Calculated properties

With GGA-PBE, we obtain for In2Ga3Al3N8 (Pm) (shear strain of +2.25% between the [001] and [010] directions) an average nearest-neighbor distance of 1.947 Å, a minimum first-shell distance around In of 2.085 Å and a distance from In to its farthest first-shell neighbor of 2.208 Å.
With GGA-PBEsol, we obtain for Mo2Cr2CN3 (P-6m2) (ordered, space group P-6m2, 20% unlike pairs) a theoretical bandgap of 0.0 eV.
Calculations on RhAl4 (I4/m) (in the CoAl4 lattice) with revPBE yield an electronic DOS in a window of about ±0.2 eV centered on the Fermi energy of 0.322 states/eV per atom.
Calculations on Pb2BiSbS6 (C2/m) with GGA-PBE yield a ΔH_f of -0.2 eV atom⁻¹.
With PBE+D2, we obtain for TiNbRu2 (Pmma) an electronic DOS in a window of about ±0.2 eV centered on the Fermi energy of 0.661 states/eV per atom.
With GGA-PBEsol, we obtain for Al3NAs2 (P3m1) a theoretical bandgap of 0.0 eV.
With PET-OMat-S (machine-learned potential), we obtain for CaMgCo2Al8 (Cmmm) (biaxially strained by +1% in the (001) plane) an energy relative to the unstrained structure of 0.861 meV/atom and an average in-plane stress (tensile positive) of 0.773 GPa.
With MACE-MPA-0 (machine-learned potential), we obtain for Ce4AuPdCu2 (Pmmm) (under 3 GPa) a cell volume per atom of 21 Å^3/atom.
With GGA-PBE, we obtain for hexagonal ZnSe (biaxially strained by +2% in the (0001) plane) (remark: without LO-TO splitting) an ω_max(Γ) of 201 cm⁻¹. Measurements on unstrained ZnSe (zinc blende, F-43m) find a highest zone-centre phonon of 205 cm⁻¹ (powder, 300 K, Raman scattering).
With r²SCAN, we obtain for AuTe2I (Pmma) (biaxially strained by -3% in the (010) plane) an a-axis length of 12.60 Å, a b of 4.161 Å, a cell length c of 4.661 Å, a volumetric mass density of 7.870 g/cm3, an average nearest-neighbor distance of 2.872 Å and a minimum first-shell distance around Au of 2.715 Å. When AuTe2I (Pmma) is measured, a = 12.579, b = 4.056, c = 4.741 Å (diffraction, on the paper's own axes).
Calculations on NiSi (P6_3/mmc) (starting from the NiAs-type structure) with PW91 (remark: doubtful: it includes the strain energy of another functional's geometry) yield an E − E(P213) of -31.94 meV/atom.
Calculations on a freestanding sheet of SrSiCS with rev-vdW-DF2 yield a theoretical bandgap of 0.0 eV.
Calculations on MnTe (P6_3/mmc) with DFT-LDA (remark: doubtful) yield a magnetization M of 0.9 μ_B/atom.
With LDA (VWN), we obtain for La2ScInO6 (P2_1/c) (shear strain of +3.38% between the [010] and [001] directions) a theoretical bandgap of 3.4 eV.
With SevenNet-0 (machine-learned potential), we obtain for Ni2Cu2N (P4/mmm) a Hill shear modulus of 52.72 GPa, a modulus of elasticity (Hill average) of 146.2 GPa, a single-crystal elastic constant C11 of 328.5 GPa, a single-crystal elastic constant C12 of 154.3 GPa, a single-crystal elastic constant C13 of 154.3 GPa and a single-crystal elastic constant C33 of 352.9 GPa.
With r²SCAN, we obtain for InAlP2 (R3m) (biaxially strained by -1% in the (0001) plane) a theoretical bandgap of 1.4 eV. As measured, In0.5Al0.5P (zincblende random alloy, F-43m) has a smallest direct gap of 2.6 eV (film, low-temperature optical absorption).